{"formula": "PbCs2I3Cl", "sg": "Immm, #71", "xc": "DFT-HSE06", "calculated minimum direct energy gap [eV]": 2.51, "calculated electronic band gap E_g with SOC included [eV]": 1.74, "calculated minimum vertical band gap in the presence of SOC [eV]": 1.74}
{"formula": "Cs6ZnCoO5", "sg": "Cm", "xc": "DFT-HSE06", "calculated minimum direct energy gap [eV]": 2.84}
{"formula": "PuCeNaCl6", "sg": "P42nm, #102", "xc": "r2SCAN+U", "calculated minimum direct energy gap [eV]": 0.09, "calculated electronic band gap E_g with SOC included [eV]": 0.09}
{"formula": "Fr2TlInCl6", "sg": "Fm-3m", "xc": "r2SCAN+rVV10", "calculated minimum direct energy gap [eV]": 3.48, "calculated electronic band gap E_g with SOC included [eV]": 2.72, "calculated minimum vertical band gap in the presence of SOC [eV]": 3.40}
{"formula": "BaK2GeO4", "sg": "I-4, #82", "xc": "DFT-r2SCAN", "calculated minimum direct energy gap [eV]": 3.60}
{"formula": "ferrous sulphite", "sg": "Pnma, #62", "xc": "DFT-HSE06", "calculated minimum direct energy gap [eV]": 4.13}
{"formula": "Ba4GeBr4", "sg": "C2/m", "xc": "DFT-HSE06", "calculated minimum direct energy gap [eV]": 1.07, "calculated electronic band gap E_g with SOC included [eV]": 1.00}
{"formula": "In2PbRbBr5", "sg": "Cmc21, #36", "xc": "r2SCAN+rVV10", "calculated minimum direct energy gap [eV]": 2.23, "calculated electronic band gap E_g with SOC included [eV]": 1.78}
{"formula": "BiCaBaH", "sg": "P4/nmm, #129", "xc": "DFT-HSE06", "calculated minimum direct energy gap [eV]": 1.55, "calculated electronic band gap E_g with SOC included [eV]": 1.01, "calculated minimum vertical band gap in the presence of SOC [eV]": 1.06}
{"formula": "ZnTiMoP3O12", "sg": "R3c, #161", "xc": "DFT-HSE06", "calculated minimum direct energy gap [eV]": 1.51}
{"formula": "CaCoAsO4F", "sg": "C2/c, #15", "xc": "DFT-HSE06", "calculated minimum direct energy gap [eV]": 4.41}
{"formula": "EuSr3Cl8", "sg": "I4/mmm, #139", "xc": "DFT-HSE06", "calculated minimum direct energy gap [eV]": 3.89}
{"formula": "zinc indium selenide", "sg": "P3m1, #156", "experiment": "ZnIn2Se4 (I-4): band gap 1.82 eV; ZnIn2Se4 (phase not stated): smallest direct gap 2.0 eV", "xc": "DFT-HSE06", "calculated minimum direct energy gap [eV]": 0.70, "calculated electronic band gap E_g with SOC included [eV]": 0.58, "calculated minimum vertical band gap in the presence of SOC [eV]": 0.58}
{"formula": "CsI2Br", "sg": "Pnma", "xc": "DFT-HSE06", "calculated minimum direct energy gap [eV]": 2.87, "calculated electronic band gap E_g with SOC included [eV]": 2.62, "calculated minimum vertical band gap in the presence of SOC [eV]": 2.62}
{"formula": "TaCr3Ag2S8", "sg": "R-3m, #166", "xc": "DFT-HSE06", "calculated minimum direct energy gap [eV]": 0.67, "calculated electronic band gap E_g with SOC included [eV]": 0.65}
{"formula": "TiCaRbBr6", "sg": "C2/c, #15", "xc": "r2SCAN+U+rVV10", "calculated minimum direct energy gap [eV]": 1.74}
{"formula": "MgCd2P2O8", "sg": "P-1, #2", "xc": "DFT-HSE06", "calculated minimum direct energy gap [eV]": 4.99, "calculated electronic band gap E_g with SOC included [eV]": 4.85}
{"formula": "zeolite Li-ABW (LiAlSiO4·H2O)", "xc": "DFT-HSE06", "calculated minimum direct energy gap [eV]": 6.76, "calculated electronic band gap E_g with SOC included [eV]": 6.69}
{"formula": "EuGeF6", "sg": "Fm-3m, #225", "xc": "DFT-HSE06", "calculated minimum direct energy gap [eV]": 2.44}
{"formula": "Hg2LiRbF8", "sg": "P-1, #2", "xc": "DFT-HSE06", "calculated minimum direct energy gap [eV]": 2.36, "calculated electronic band gap E_g with SOC included [eV]": 2.19}
{"formula": "BaN2H6Se2", "sg": "P-1, #2", "xc": "DFT-HSE06", "calculated minimum direct energy gap [eV]": 2.74, "calculated electronic band gap E_g with SOC included [eV]": 2.40}
{"formula": "Ca3Ge2As4", "sg": "P21/c, #14", "xc": "DFT-HSE06", "calculated minimum direct energy gap [eV]": 1.29, "calculated electronic band gap E_g with SOC included [eV]": 1.20}
{"formula": "BaZn2As2O8", "sg": "P21/c, #14", "xc": "DFT-HSE06", "calculated minimum direct energy gap [eV]": 5.20, "calculated electronic band gap E_g with SOC included [eV]": 5.20}
{"formula": "KPuO5P", "sg": "C2/c, #15", "xc": "r2SCAN+U", "calculated minimum direct energy gap [eV]": 1.44, "calculated electronic band gap E_g with SOC included [eV]": 1.36}
{"formula": "BeSiSb2", "sg": "I-42d", "xc": "DFT-HSE06", "calculated minimum direct energy gap [eV]": 1.33, "calculated electronic band gap E_g with SOC included [eV]": 0.73, "calculated minimum vertical band gap in the presence of SOC [eV]": 1.14}
{"formula": "SnBi2CaO6", "sg": "R3, #146", "xc": "DFT-HSE06", "calculated minimum direct energy gap [eV]": 4.32, "calculated electronic band gap E_g with SOC included [eV]": 3.70, "calculated minimum vertical band gap in the presence of SOC [eV]": 3.76}
{"formula": "samarium oxysulfide", "sg": "P-3m1, #164", "xc": "DFT-HSE06", "remark": "4f levels left out", "calculated minimum direct energy gap [eV]": 4.45}
{"formula": "RbLiMn2Cl6", "sg": "C2/c", "xc": "r2SCAN+U+rVV10", "calculated minimum direct energy gap [eV]": 4.73}
{"formula": "C15H14F2O3S", "sg": "P-1, #2", "xc": "r2SCAN+rVV10", "calculated minimum direct energy gap [eV]": 4.08}
{"formula": "beta-CrSr2O4", "experiment": "CrSr2O4 (I4/mmm): band gap 0.3 eV (film, in-plane optical conductivity)", "xc": "DFT-HSE06", "calculated minimum direct energy gap [eV]": 3.61}
{"formula": "Sn2PdSr2O8", "sg": "C2/m, #12", "xc": "GW (G0W0@r2SCAN)", "calculated minimum direct energy gap [eV]": 4.19, "quasiparticle renormalization factor Z at the VBM": 0.74, "quasiparticle weight at the conduction band minimum": 0.76, "calculated electronic band gap E_g with SOC included [eV]": 4.19, "calculated minimum vertical band gap in the presence of SOC [eV]": 4.19}
{"formula": "double perovskite ReFeMn2O6", "xc": "DFT-HSE06", "calculated minimum direct energy gap [eV]": 0.96}